Calculated properties

compound  symmetry  system  functional  result  experiment
theta-Ni2Si  P63/mmc  -  SevenNet-0 (machine-learned potential)  volume 10.9 Å3/atom  volume 10.22 Å³/atom (diffraction)
InTe  R3m, No. 160  -  PBE+D3(BJ)  volume 35.3 Å3/atom  InTe (Fm-3m): volume 29.22 Å³/atom (diffraction)
karrooite (MgTi2O5)  Cmcm, No. 63  under biaxial strain of +1% in the (001) plane  LDA  theoretical minimum vertical band gap 2.702 eV  unstrained MgTi2O5 (pseudobrookite, Cmcm): band gap 3.4 eV
HFeSe2  Cmcm, No. 63  -  TPSS  magnetic moment 0.14 μB per atom  -